First-principles data

[r2SCAN meta-GGA] Ca4Se3Te (I4/mmm): formation energy per atom = -2.20 eV per atom
[r2SCAN meta-GGA] F4 Sb1 Tl1 (C2, #5), under biaxial strain of -2% in the (001) plane: calculated band gap = 4.44 eV
[r2SCAN meta-GGA] Mg1 Si1 Te4 Tl2 (I-42m, #121), uniaxial strain ∥ [100]: +3%, transverse dimensions constant: E(ε) − E(0) = 2.881 meV per atom, applied uniaxial stress (σ > 0 for tension) = 0.905 GPa
[r2SCAN meta-GGA] Li1 Si1 Sr2 (Amm2, #38): EPC constant λ = 0.541, electron mean free path at room temperature = 2.957 nm
[HSE06 hybrid DFT] Al1 As1 Bi1 P1 (Cc, #9): calculated band gap = 0.86 eV
[DFT-LDA] Al1 As4 B1 Ga1 In1 (I-4, #82) (remark: doubtful: it includes the strain energy of another functional's geometry): formation energy per atom = -0.15 eV per atom
[HSE06 hybrid DFT] Ca2Pt3Au3Al4 (Cmmm) (remark: doubtful): DOS near E_F (about ±0.4 eV) = 0.377 states/eV per atom
[DFT (PBEsol)] Bi1 Cl6 Li2 Na1 (R3, #146), lattice parameters set to NaLi2BiBr6 values: minimum optical phonon frequency ω_min at the Γ point (imaginary modes negative) = 31.36 cm⁻¹
[HSE12s] Cu1 Pd1 Sc1 Sn1 (F-43m, #216) (remark: without LO-TO splitting): highest-frequency Γ mode without LO–TO splitting = 222 cm⁻¹
[r2SCAN meta-GGA] Al1 Ga1 Ru1 (Pmmm, #47): resistivity ρ at 300 K = 8.5 μΩ-cm
[r2SCAN meta-GGA] ordered SnSe0.75Te0.25 (R-3m, #166), ε_biax = +1.5% in the (0001) plane, all other strains zero (remark: without LO-TO splitting): highest-frequency Γ mode without LO–TO splitting = 149 cm⁻¹
[WC] Zr2AlO (P63/mmc) (remark: doubtful: it includes the strain energy of another functional's geometry): formation energy per atom = -1.50 eV per atom
[HSE06 hybrid DFT] Mg2 S3 Se1 Zn2 (R3m, #160): calculated band gap = 2.90 eV
[r2SCAN+rVV10] Cr1 Ta5 (P4/mmm, #123): DOS near E_F (about ±0.2 eV) = 1.184 states/eV per atom
[HISS] Heusler ScCo2Sn (remark: doubtful): volume = 16.4 Å³/atom; vs measured: volume = 14.81 Å³/atom (diffraction)
[HISS] Hf1 Ni1 Rh1 Sn1 (F-43m, #216) (remark: without LO-TO splitting): highest-frequency Γ mode without LO–TO splitting = 173 cm⁻¹
[r2SCAN+rVV10] Ti3Ni2Ag3 (P-62m): DOS near E_F (about ±0.2 eV) = 0.748 states/eV per atom
[HSE06 hybrid DFT] InGa5As6 (P31m), +1.5% uniaxial strain along [11-20]: unit cell dimension a = 7.030 angstrom, unit-cell edge length c = 6.664 angstrom, calculated density = 5.265 g/cm^3, mean nearest-neighbour (NN) spacing = 2.477 angstrom, distance from arsenic to the closest atom in its first coordination shell = 2.446 angstrom, longest As–X distance (X = first-shell neighbor) = 2.634 angstrom
[r2SCAN meta-GGA] Al5 As1 N1 P3 (Imm2, #44): calculated band gap = 1.59 eV
[PBEsol+SOC] CsCl-type VFe: DOS near E_F (about ±0.4 eV) = 1.316 states/eV per atom, largest on-site spin moment = 1.376 μB, largest magnitude of the atomic orbital moment μ_L = 0.028 μB; vs measured: ordered moment = 1.14 μB (CsCl type, ordered, for Fe, approximate, derived from sublattice moments of 80% ordered sample)
[PBEsol+D3(BJ)] Ge4 Si1 Sn7 (P3m1, #156), ε_biax = +2.4% in the (0001) plane, all other strains zero: DOS near E_F (about ±0.4 eV) = 0.138 states/eV per atom
[HSE06+D3(BJ)] Hf2 Se3 Te3 Zr1 (P31m, #157) (remark: doubtful: it includes the strain energy of another functional's geometry): formation energy per atom = -1.25 eV per atom
[rev-vdW-DF2] B3 N2 Sb1 (R32, #155): formation energy per atom = -0.37 eV per atom
[HSE06 hybrid DFT] Mg2 S3 Te1 Zn2 (P3m1, #156): volume = 23.6 Å³/atom